Calculated properties

Sc3HfN4 (space group I4/mmm) by r2SCAN meta-GGA → net magnetic moment μ 0.00 μB per atom
Nb3V2O6 (space group R3), double counting: following, bands: r2scan, kelvin: 600, wavelength: 633 by r2SCAN+DMFT at 600 K with no U on the anions, paramagnetic, at long wavelengths → zero-frequency electronic refractive index n(0) within DMFT 3.17
TiO2-II (space group Pbcn) by HSE06 hybrid DFT → static dielectric constant κ 67.1; vs experimental value: TiO2 (phase not stated): static permittivity = 90 (ceramic, typical value, at 60 Hz)
(110) LaPt4Ag surface (space group F-43m) by r2SCAN meta-GGA → surface formation energy 1.55 J/m²
MnCrF6 (space group P-1), temperature: 300 by Boltzmann equation in PET-OMat, on a structure that the potential relaxed and DFT didn't → average lattice thermal conductivity at 300 K from the Boltzmann transport equation with a machine-learned potential 5.31 W/(m·K), largest principal value of the lattice thermal conductivity tensor at 300 K (machine learning interatomic potential, phonon BTE) 6.98 W/(m·K), smallest eigenvalue of κ_lat (ML potential, phonon BTE, T = 300 K) 3.88 W/(m·K), MLIP-based Boltzmann-transport lattice thermal conductivity anisotropy (highest/lowest direction) at 300 K 1.80, κL,avg (300 K, isotopically pure, BTE, MLIP) 5.32 W/(m·K), average phonon linewidth-to-frequency ratio at 300 K from the Boltzmann transport equation with a machine-learned interatomic potential 3.30 %
γ′-GaSe (space group R-3m) by r2SCAN+rVV10 → compression modulus 32 GPa; vs experimental value: GaSe (P-6m2): bulk modulus = 34 GPa (give or take 2, by compression)
NbBO4 (space group I41/a) by r2SCAN with the gap of HSE06, with independent particles → largest principal refractive index in the long-wavelength limit 2.40, single-oscillator energy E0 7.5 eV
CdZnSeS (space group R3m) by r2SCAN meta-GGA → maximum directional lattice thermal conductivity at 300 K from the Boltzmann transport equation with r2SCAN 5.76 W/(m·K)